## collinsite (Ca2MgH4P2O10), under biaxial strain of +2% in the (001) plane
GGA-PBEsol results
electron effective mass: 0.47 electron masses

## Al4P3As [Cm, No. 8]
HSE06@PBE results
calculated smallest direct gap: 2.465 eV

## Co3Ge2Se2 [R-3m, No. 166], uniaxial strain ε = +2.4% along [0001]
GGA-PBE results
density of states within about 0.2 eV of the Fermi level: 0.660 states/eV per atom

## BaSr2Ti3O9 [P4/mmm], +3% uniaxial strain along [110]
GGA-PBEsol results
lattice constant a: 3.969 Å
lattice constant c: 11.68 Å
density: 5.419 g/cm³
mean distance to the nearest neighbour: 2.118 Å
shortest distance from Ba to its first shell of neighbours: 2.756 Å
longest distance from Ba to its first shell of neighbours: 2.856 Å

## O3-NaCrO2 [R-3m, No. 166]
GGA-PBE results
remark: not the ground state
calculated band gap: 1.34 eV

## Ni [Fm-3m]
MACE-MPA-0 (machine-learned potential) results
volume: 10.9 Å³ per atom
observed: volume = 10.94 Å³/atom (diffraction)

## HfSSe, 2D sheet, uniaxially strained by +0.8% along a shortest lattice vector
LDA results
remark: without LO-TO splitting
highest zone-center phonon: 312 cm⁻¹

## CdSnO3 [R3c, No. 161]
GGA-PBEsol results
lowest optical phonon at the zone centre (negative if imaginary): 94.87 cm⁻¹

## BiSb3Se2Te4, 2D sheet, in-plane uniaxial ε = +0.8%, ⊥ shortest lattice translation
HSE06 results
calculated smallest direct gap: 1.307 eV

## GaAlNP [Pmm2, No. 25], under biaxial strain of +1% in the (001) plane
GGA-PBEsol results
lattice constant a: 3.523 Å
lattice constant b: 3.566 Å
lattice constant c: 4.839 Å
density: 3.871 g/cm³
mean distance to the nearest neighbour: 2.070 Å
shortest distance from Ga to its first shell of neighbours: 2.072 Å

## rocksalt SnSb
PW91 results
volume: 29.7 Å³ per atom
observed: volume = 28.79 Å³/atom (diffraction)

## Hf3Mn [P4/mmm, No. 123]
GGA-PBE results
formation energy: -0.04 eV per atom

## LuYTi2O6 [P4/mmm, No. 123]
GGA-PBE results
density of states within about 0.2 eV of the Fermi level: 0.393 states/eV per atom

## IrS2 [P-3m1, No. 164]
PBE+D3(BJ) results
density of states at the Fermi level: 0.473 states/eV per atom
mean Fermi velocity: 4.666 10⁵ m/s

## Ti2InN [P63/mmc], -1.5% uniaxial strain along [11-20]
r²SCAN results
lattice constant c: 14.11 Å
density: 6.549 g/cm³
mean distance to the nearest neighbour: 2.311 Å
shortest distance from Ti to its first shell of neighbours: 2.089 Å
longest distance from Ti to its first shell of neighbours: 2.105 Å
mean transverse strain: 0.347 %
observed: unstrained Ti2InN (P63/mmc): a = 3.074, c = 13.975 Å (powder XRD); unstrained Ti2InN (hexagonal, P63/mmc): density = 6.54 g/cm³ (X-ray density)

## SiO2 [Ima2, No. 46], under biaxial strain of -1.6% in the (001) plane
GLLB-SC results
remark: doubtful
hole mass (harmonic mean over directions): 4.078 m_e